{"formula": "trigonal LaYS3", "sg": "P3m1", "xc": "SCAN", "remark": "doubtful: it includes the strain energy of another functional's geometry", "ΔE_f [eV atom⁻¹]": -2.4}
{"formula": "tetragonal KCdSb", "sg": "P4/nmm", "xc": "PBEsol", "ΔE_f [eV atom⁻¹]": -0.4}
{"formula": "orthorhombic AlBP2", "sg": "Cmm2", "xc": "rev-vdW-DF2", "ΔE_f [eV atom⁻¹]": 0.1}
{"formula": "beta-Si3N4", "case": "started as P63/m", "xc": "AM05", "ΔE_f [eV atom⁻¹]": -1.3, "measured": "formation enthalpy = -828 kJ/mol (powder, 298.15 K, fluorine combustion calorimetry)"}
{"formula": "tetragonal Bi2RuAlO6", "sg": "I4/m", "xc": "PBE", "ΔE_f [eV atom⁻¹]": -1.4}
{"formula": "rhombohedral Zr3C2", "sg": "R3m", "xc": "LDA", "ΔE_f [eV atom⁻¹]": -0.8}
{"formula": "monoclinic ordered Ta0.25Nb0.75Sb", "sg": "Cm", "xc": "PBE", "ΔE_f [eV atom⁻¹]": -0.1}
{"formula": "CuPt-type CuGaS2", "xc": "PET-OMat-S (machine-learned potential)", "ΔE_f [eV atom⁻¹]": -0.4}
{"formula": "tetragonal BaPCl", "sg": "I4mm", "xc": "PET-OMat-S (machine-learned potential)", "ΔE_f [eV atom⁻¹]": -1.0}
{"formula": "rhombohedral HfTiCN", "sg": "R3m", "xc": "PET-MAD-S 1.6 (machine-learned potential)", "ΔE_f [eV atom⁻¹]": -1.6}
{"formula": "hexagonal Hf3N2S3", "sg": "P-62m", "xc": "PBEsol", "ΔE_f [eV atom⁻¹]": -0.8}
{"formula": "orthorhombic Zr2VRu3Si3", "sg": "Amm2", "xc": "RPBE", "remark": "doubtful: it includes the strain energy of another functional's geometry", "ΔE_f [eV atom⁻¹]": -0.8}
{"formula": "rhombohedral BaSrNF", "sg": "R3m", "xc": "PBE+SOC", "ΔE_f [eV atom⁻¹]": -2.0}
{"formula": "linnaeite (Co3S4)", "xc": "PET-OMat-S (machine-learned potential)", "ΔE_f [eV atom⁻¹]": -0.4, "measured": "formation enthalpy = -360 kJ/mol (298 K, thermochemical tables)"}
{"formula": "RbFeBr4", "sg": "P4/mmm", "xc": "LDA", "remark": "doubtful: it includes the strain energy of another functional's geometry", "ΔE_f [eV atom⁻¹]": -1.1}
{"formula": "tetragonal ThCu2Si2", "sg": "I4/mmm", "xc": "PBEsol", "ΔE_f [eV atom⁻¹]": -0.6}
{"formula": "monoclinic MgZn5O6", "sg": "Cm", "xc": "PBE", "ΔE_f [eV atom⁻¹]": -1.6}
{"formula": "tetragonal Cd4CCl4", "sg": "I4/mmm", "xc": "WC", "remark": "doubtful: it includes the strain energy of another functional's geometry", "ΔE_f [eV atom⁻¹]": -0.3}
{"formula": "orthorhombic Sn2Si2CGe3", "sg": "Cmm2", "xc": "LDA", "ΔE_f [eV atom⁻¹]": 0.3}
{"formula": "VTiSi4", "sg": "F222", "xc": "optB88-vdW", "remark": "doubtful: it includes the strain energy of another functional's geometry", "ΔE_f [eV atom⁻¹]": -0.4}
{"formula": "trigonal TiTa2NbCo8", "sg": "P3m1", "xc": "PBEsol", "ΔE_f [eV atom⁻¹]": -0.3}
{"formula": "cubic Sr2CuWS6", "sg": "Fm-3m", "xc": "PET-OMat-S (machine-learned potential)", "ΔE_f [eV atom⁻¹]": -0.8}
{"formula": "tetragonal BaZrIn6", "sg": "P4/mmm", "xc": "PBEsol", "ΔE_f [eV atom⁻¹]": -0.3}
{"formula": "orthorhombic AgH2AlCO5", "sg": "Imma", "xc": "MACE-MPA-0 (machine-learned potential)", "ΔE_f [eV atom⁻¹]": -1.7}